Computed values

Experiment gives SbSeI (Pnma) a volume of 31.15 Å³/atom (diffraction). rev-vdW-DF2 gives antimony selenide iodide [P6$_3$mc, no. 186] a volume of 32.8 Å3/atom.